Task: estimate the DFT-PBE result for Sr2TiSnO6 (space group P4/m) (under biaxial strain of -0.75% in the (110) plane).
Answer: volume 12.9 Å³ per atom

Q: What does DFT-PBEsol give for HfGe2SiO8 (space group P2/m)?
A: The volume is 9.7 Å³ per atom.

Q: What does DFT-PBEsol give for Ta2W3 (space group Fmmm)?
A: The volume is 16.4 Å³ per atom.

Q: What does DFT-PBE give for Fe2Co2Pd3Ni (space group P2/m)?
A: The volume is 13.0 Å³ per atom.

Task: estimate the DFT-PBEsol result for AuScAg2 (space group Fm-3m).
Answer: volume 17.5 Å³ per atom

Task: estimate the vdW-DF-cx result for In2SeS (space group P-6m2).
Answer: volume 28.2 Å³ per atom

Q: What does PET-OMat-S (machine-learned potential) give for PbAs2Sb2O9 (space group I4/mmm) (under an applied pressure of 2.5 GPa)?
A: The volume is 15.2 Å³ per atom.

Task: estimate the DFT-PBEsol result for 4H-germanium (under biaxial strain of +2% in the (0001) plane).
Answer: volume 23.7 Å³ per atom
Experiment gives unstrained Ge (Fd-3m) a volume of 22.63 Å³/atom (298 K, diffraction).

Task: estimate the PET-OMat-S+D3(BJ) (machine-learned potential) result for InGa3Se2S2 (space group P3m1).
Answer: volume 24.2 Å³ per atom

Q: What does DFT-PBEsol give for Rb3ScCl6 (space group Fm-3m)?
A: The volume is 33.1 Å³ per atom.
Experimentally, Rb3ScCl6 (Fm-3m) has a volume of 30.52 Å³/atom (293 K, diffraction).

Task: estimate the r2SCAN+D3(BJ) result for BaK2S2 (space group P-3m1).
Answer: volume 32.1 Å³ per atom

Task: estimate the SevenNet-0 (machine-learned potential) result for CoIr (space group R-3m) (remark: not the ground state).
Answer: volume 12.7 Å³ per atom

Task: estimate the DFT-PBE result for WAlN2 (space group P3m1).
Answer: volume 9.8 Å³ per atom

Q: What does PET-MAD-S 1.6 (machine-learned potential) give for Li2Ca2SbAs (space group Pmm2) (uniaxial [100] strain of +1.2%)?
A: The volume is 23.7 Å³ per atom.

Task: estimate the DFT-PBEsol result for Bi3Se2S (space group P-3m1).
Answer: volume 26.0 Å³ per atom

Q: What does DFT (LDA) give for Hf3TiO8 (space group P-4m2)?
A: The volume is 10.2 Å³ per atom.

Task: estimate the DFT-PBE result for Li2Cd2NAs (space group R3m) (under an applied pressure of 15 GPa).
Answer: volume 14.5 Å³ per atom

Q: What does DFT-PBE give for Cs2Te (caesium telluride) (space group Fm-3m)?
A: The volume is 61.0 Å³ per atom.

Task: estimate the DFT-PBEsol result for RbBi2 (space group Fd-3m).
Answer: volume 36.1 Å³ per atom

Task: estimate the PW91 result for β-diplatinum silicide.
Answer: volume 15.0 Å³ per atom
Experimentally, Pt2Si (I4/mmm) has a volume of 15.49 Å³/atom (diffraction).

Task: estimate the MACE-MPA-0+D3(BJ) (machine-learned potential) result for HfZr3O8 (space group Pm) (+2.4% biaxial strain in the (001) plane).
Answer: volume 12.4 Å³ per atom

Task: estimate the DFT-PBEsol result for VMoC2 (space group R-3m) (under an applied pressure of 9 GPa).
Answer: volume 9.2 Å³ per atom

Q: What does GFN1-xTB (tight binding) give for SnGe6Si (space group P3m1)?
A: The volume is 24.9 Å³ per atom.

Q: What does DFT-PBE give for SnSiGe2 (space group R3m)?
A: The volume is 26.0 Å³ per atom.

Q: What does DFT-PBEsol give for Co3Cu3Ni2 (space group Pmm2)?
A: The volume is 10.7 Å³ per atom.

Q: What does DFT (LDA) give for Ba2CdTeS6 (space group I4/m) (under an applied pressure of 1.5 GPa)?
A: The volume is 24.7 Å³ per atom.

Task: estimate the MACE-MPA-0 (machine-learned potential) result for La2NiAlO6 (space group P4/mmm).
Answer: volume 11.4 Å³ per atom

Task: estimate the DFT (LDA) result for CuSbPCl (space group P3m1) (under biaxial strain of -1.5% in the (0001) plane).
Answer: volume 19.6 Å³ per atom

Q: What does WC give for ReMoO6 (space group P4mm)?
A: The volume is 13.5 Å³ per atom.

Q: What does MACE-MPA-0 (machine-learned potential) give for InVO4 (indium vanadate) (space group Cmmm)?
A: The volume is 11.7 Å³ per atom.
When InVO4 (Cmcm) is measured, the volume is 13.53 Å³/atom (diffraction).

Task: estimate the DFT-r2SCAN result for TaWMo2Si8 (space group Pmmm) (under biaxial strain of +1.5% in the (100) plane).
Answer: volume 13.9 Å³ per atom

Q: What does DFT-r2SCAN give for alpha-Ti (space group P63/mmc) (-2.4% biaxial strain in the (0001) plane)?
A: The volume is 16.8 Å³ per atom.
When unstrained Ti (P63/mmc) is measured, the volume is 17.64 Å³/atom (diffraction).